Simulation summary

According to GGA-PBEsol, NiCuAl3 (P3m1) (remark: without LO-TO splitting) has an ω_max(Γ) of 386 cm-1. Experimentally, SnO (P4/nmm) has an ionisation energy of 4.65 eV (film, p-type, measured in air, photoelectron spectroscopy in air). At the PBE0@PBE level, an atomically thin sheet of tin monoxide (SnO) (Pmn21) (1 layer thick) shows an ionization potential (IP) of 6.4 eV. At the rev-vdW-DF2 level, a sheet of MoSeTe (P3m1) (4 layers) (remark: doubtful) shows a work function Φ of 4.3 eV. At the GGA-PBE level, a (11-20) slab of In3NPAs (P3m1) (4.0 Å thick layer) shows an ionization potential (IP) of 5.3 eV. At the GGA-PBE level, a Cu substitutional on Co (Cu_Co) in cobalt(II) fluoride (CoF2) (P42/mnm) (sublattice concentration 1/8) shows a length of lattice vector a of 4.725 Å, a length of lattice vector c of 3.226 Å, an average distance from the dopant site to its 6 nearest neighbors of 2.120 Å and a change in cell volume per atom of -0.234 %. At the rev-vdW-DF2 level, Ti2NbVGe8 (C222) (remark: doubtful: it includes the strain energy of another functional's geometry) shows an enthalpy of mixing ΔH_mix from the F222 end members TiVGe4 and TiNbGe4 of 0.223 meV/atom. At the RPBE level, the neutral Al vacancy (V_Al) (6-fold site) in δ-Al3Ni2 (supercell of 30 atoms, under nickel-rich conditions) (remark: doubtful: it includes the strain energy of another functional's geometry) shows a formation enthalpy of 1.8 eV. According to MS2, neutral antisite C on the Si sublattice (C_Si) (site 3 of 4) in TaSi4C5 (P3m1) (40-atom simulation cell) has a N(E) within ~0.4 eV of EF of 0.175 states/eV per atom. According to GGA-PBE, TiCrSe2 (P-3m1) has a magnetic moment per atom of 1.0 μB per atom. At the r²SCAN level, the (110) surface of TiTaC2 (P4/mmm) (6.6 Å film) shows an E_surf of 1.7 J m-2. At the LDA level, a neutral Mg vacancy in alpha-MgCl2 (R-3m) (under +2% of biaxial strain in the (0001) plane, 36-atom cell, Cl-rich) (remark: doubtful: it includes the strain energy of another functional's geometry) shows a formation enthalpy of 1.7 eV. At the r²SCAN level, a (11-20) slab of GeSiCSn (R3m) (7.5 Å thick layer) shows an E_surf of 1.3 J m-2. At the r²SCAN level, neutral antisite Pb on the Si sublattice (Pb_Si) in a sheet of Pb3SiC2 (24-atom simulation cell) (remark: doubtful) shows a work function Φ of 4.2 eV. According to LDA (VWN), the (11-20) surface of ReRu (R-3m) (6.8 Å film) has a N(E) within ~0.2 eV of EF of 1.010 states/eV per atom. According to GGA-PBEsol, a neutral As vacancy in In4Sb3As (P-43m) (32-atom cell) (remark: doubtful) has a total magnetization of the cell of 0.000 Bohr magnetons and a largest atomic spin magnetic moment of 0.000 Bohr magnetons. At the LDA level, MnCoIn2 (P4/mmm) shows a magnetic moment per atom of 1.1 μB per atom. Experimentally, undoped GaAs (F-43m) has a band gap of 1.4 eV (300 K). At the r²SCAN level, the neutral As vacancy (V_As) in gallium arsenide (GaAs) (32-atom simulation cell) shows a calculated largest gap near EF of 0.747 eV and a calculated electronic gap between occupied and empty levels of 0.000 eV. At the GGA-PBEsol level, an As substitutional on Sn (As_Sn) (site 2 of 7) in Ge5Sn7 (Cm) (7.14% As doping) shows a length of lattice vector a of 22.62 Å, a unit-cell parameter b of 4.356 Å, a length of lattice vector c of 7.135 Å, an average distance from the dopant site to its 4 nearest neighbors of 2.634 Å and a change in cell volume per atom of -1.030 %. According to GGA-PBE, a Ga substitutional on Sn (Ga_Sn) (10-fold site) in PtAuSn4 (R-3m) (sublattice concentration 1/16) has a substitution energy E_sub of -0.3 eV. At the WC level, BiSbScFeO6 (R3) (remark: doubtful: it includes the strain energy of another functional's geometry) shows a formation energy from the elements of -1.8 eV per atom. According to r²SCAN, TaNb2CN2 (Pm) (remark: doubtful: the average over energy may be far from the value at the Fermi level itself, and can even change the other way) has a N(E) within ~0.4 eV of EF of 0.231 states/eV per atom. According to SevenNet-l3i5 (machine-learned potential), V2CoNiSi2 (P-4m2) has a volume of 14 A^3/atom. According to optB88-vdW, a Se substitutional on Bi (Se_Bi) in Tl2SbBi (P4/mmm) (sublattice concentration 1/8) has a N(E) within ~0.4 eV of EF of 0.511 states/eV per atom. According to r²SCAN, a (010) slab of CoNiAl2 (Pmc21) (9.8 Å thick layer) (remark: doubtful: it includes the strain energy of another functional's geometry) has an E_surf of 2.1 J m-2. At the r2SCAN+D3(BJ) level, HfTiSe2Te2 (Pm) shows a volume of 26 A^3/atom. According to PET-MAD-S 1.6 (machine-learned potential), a neutral Ge-on-C antisite (site 3 of 3) in Si6C5Ge (Pmm2) (48-atom cell, from the pure elements) has a formation enthalpy of 3.4 eV. According to PBE+D3(BJ), SiSn (R3m) (remark: doubtful) has a N(E) within ~0.4 eV of EF of 0.109 states/eV per atom. When NaCrS2 (R-3m) is measured, a = 3.527, c = 19.351 Å (powder, synchrotron X-ray diffraction). According to r²SCAN, O3-type sodium chromium disulfide has a length of lattice vector a of 3.574 Å and a length of lattice vector c of 19.28 Å. According to PET-OMat-S (machine-learned potential), CdMgSe2 (Pmc21) has a B0 of 44 GPa. At the GGA-PBEsol level, a (110) slab of fcc titanium (14.3 Å thick layer) shows an average nearest-neighbour interatomic distance of 2.793 Å, a z_max − z_min of the slab's atomic positions of 12.66 Å and a minimum distance between any two atoms of 2.734 Å. At the GGA-PBEsol level, a (100) slab of SnSi2CGe2 (I-4m2) (7.3 Å thick layer) shows an E_surf of 0.5 J m-2. According to GGA-PBE, a (0001) slab of CrSi2-type tantalum digermanide (11.2 Å thick layer) has a work function Φ of 4.3 eV.